DFT results

Q: What does DFT-LDA give for tetragonal PbSe (I4/mmm) (at 2 GPa)?
A: The mean atomic volume is 28.1 A^3/atom.
Measurements on PbSe (Fm-3m) at ambient pressure find a volume of 28.67 Å³/atom (298 K, diffraction).

Q: What does r2SCAN meta-GGA give for cubic Mn7Pd (Fm-3m) (-3% (001) biaxial strain) (remark: doubtful)?
A: The mean atomic volume is 15.3 A^3/atom.

Q: What does mBEEF give for Si2N2O (Cmc21) (+3% biaxial strain in the (001) plane)?
A: The mean atomic volume is 12.4 A^3/atom.
Experimentally, unstrained Si2N2O (Cmc21) has a volume of 11.82 Å³/atom (diffraction).

Q: What does HSE06 hybrid DFT give for Zn2SnO4 (Cmmm)?
A: The mean atomic volume is 11.7 A^3/atom.

Task: estimate the DFT (PBEsol) result for Sn4GeSeTe4 (R3m).
Answer: mean atomic volume 29.1 A^3/atom

Task: estimate the AM05 result for hexagonal YCuGe (P6_3mc).
Answer: mean atomic volume 18.3 A^3/atom

Q: What does DFT (PBEsol) give for Ti3W5 (Im-3m)?
A: The mean atomic volume is 15.5 A^3/atom.

Task: estimate the HISS result for orthorhombic RuB2 (+0.5% (100) biaxial strain).
Answer: mean atomic volume 8.8 A^3/atom
Experiment gives unstrained RuB2 (Pmmn) a volume of 8.97 Å³/atom (diffraction).

Q: What does r2SCAN meta-GGA give for trigonal SnGe4C (P3m1)?
A: The mean atomic volume is 21.1 A^3/atom.

Q: What does DFT-LDA give for rhombohedral SnAs2Te4 (R-3m)?
A: The mean atomic volume is 27.6 A^3/atom.

Q: What does vdW-DF-cx give for tetragonal NbTi2 (I4/mmm)?
A: The mean atomic volume is 16.8 A^3/atom.

Q: What does BEEF-vdW give for Pb5SSeTe3 (R3m)?
A: The mean atomic volume is 44.0 A^3/atom.

Task: estimate the PET-MAD-S 1.6+D3(BJ) (machine-learned potential) result for AuI (P-3m1).
Answer: mean atomic volume 30.8 A^3/atom
Experimentally, AuI (P42/ncm) has a volume of 32.48 Å³/atom (diffraction).

Q: What does r2SCAN meta-GGA give for anti-CdI2-type Ti2O (P-3m1)?
A: The mean atomic volume is 12.1 A^3/atom.

Task: estimate the SCAN0 result for triclinic CdBeGeSO3 (P1).
Answer: mean atomic volume 14.0 A^3/atom

Task: estimate the r2SCAN meta-GGA result for trigonal Sc3As2S (P-3m1) (+3.6% (0001) biaxial strain).
Answer: mean atomic volume 20.5 A^3/atom

Task: estimate the DFT (PBEsol) result for PtAu2 (C2/m) (+1.2% uniaxial strain along [100]).
Answer: mean atomic volume 16.3 A^3/atom

Q: What does rev-vdW-DF2 give for BiTeS (C2/m)?
A: The mean atomic volume is 30.7 A^3/atom.

Task: estimate the MACE-MPA-0 (machine-learned potential) result for tetragonal Fe2Pt5Ni (I4/mmm).
Answer: mean atomic volume 14.4 A^3/atom

Q: What does DFT (PBEsol) give for La3CoSn (Pm-3m)?
A: The mean atomic volume is 28.3 A^3/atom.

Q: What does r2SCAN meta-GGA give for pseudocubic Si3P4 (P-43m)?
A: The mean atomic volume is 18.7 A^3/atom.

Task: estimate the PET-OMat-S (machine-learned potential) result for orthorhombic Si3C (Pmn2_1) (-1.5% (100) biaxial strain).
Answer: mean atomic volume 14.6 A^3/atom

Task: estimate the PET-OMAD-S (machine-learned potential) result for trigonal Ga2AlCo3 (P-3m1).
Answer: mean atomic volume 11.4 A^3/atom

Task: estimate the HSE12 result for rhombohedral Ga4InP2As3 (R3m).
Answer: mean atomic volume 22.8 A^3/atom